DFT results

Formula; Symmetry; Theory; Volume per atom [Å³/atom]; measured
Cs2PbW2MoO12; C2; DFT-r2SCAN; 16.1; -
TiGeSi10N16; Pm; DFT-r2SCAN; 10.8; -
Cd₆HfO₈; Fm3̄m, #225; DFT-r2SCAN; 13.8; -
LiY₂AgTe₄; P2/m, #10; r²SCAN+rVV10; 28.3; -
Hf₃Zr₃O₁₀Se₂; Pc, #7; DFT-r2SCAN; 12.5; -
Hf₃Os₂GaBi; I4/mmm, #139; DFT-r2SCAN; 19.8; -
Rb₂NaBi; P6₃/mmc, #194; r²SCAN+rVV10; 42.5; -
Cs₃Pd₆Tl₂Pb₂Sn₂; P3̄m1, #164; r²SCAN+rVV10; 35.0; -
RhGaAl2; P63/mmc; DFT-r2SCAN; 15.3; -
LaSi₂; P4₃32, #212; DFT-r2SCAN; 22.2; -
MgAl₂TiO₆; R3, #146; r²SCAN+U; 9.3; -
Lu₂MgAl₄Te₄S₆; P3̄m1, #164; HSE06+D3; 25.2; -
ZnAlCrS4; P3m1; DFT-r2SCAN; 19.5; -
NaBiNiTeO6; Pc; DFT-HSE06; 11.9; -
Na2ScRhSi4O12; P2/c; DFT-r2SCAN; 11.0; -
Cd₁₁Zn₄AlPTe₁₅; Cm, #8; HSEsol; 31.4; -
In₂(CN₂)₃; Pnnm, #58; DFT-r2SCAN; 13.7; -
Ga₂Nb₃HS₆; P3̄c1, #165; DFT-r2SCAN; 20.3; -
Ni₉Pt₇; R3̄m, #166; DFT-r2SCAN; 13.1; -
K₂CdSnO₄; I4̄, #82; DFT-r2SCAN; 18.0; -
MnTi₂O₆; I4₁/amd, #141; DFT-r2SCAN; 11.0; -
CeThO4; Cmmm; DFT-HSE06; 16.3; -
TmLu₃Al₈; R3m, #160; DFT-r2SCAN; 19.1; -
CaPd3O4; Cmmm; r²SCANh; 12.1; CaPd3O4 (Pm-3n): volume = 11.86 Å³/atom (diffraction)
WMoCo₂B₂; Pmn2₁, #31; DFT-r2SCAN; 10.1; -
Li₁₂HgCd₅S₁₂; Cmm2, #35; r²SCAN+rVV10; 19.2; -
InTaS₂; P6̄m2, #187; r²SCAN+rVV10; 19.9; -
Mg3AsP; P3m1; DFT-r2SCAN; 20.2; -
Ca₂AuSi₃; Fmmm, #69; DFT-r2SCAN; 21.2; -
ScInGaO₂; R3̄m, #166; DFT-r2SCAN; 16.2; -
TaWB₂; P2₁/m, #11; DFT-r2SCAN; 10.8; -
Y4ScPt3; I4/mcm; DFT-r2SCAN; 23.5; -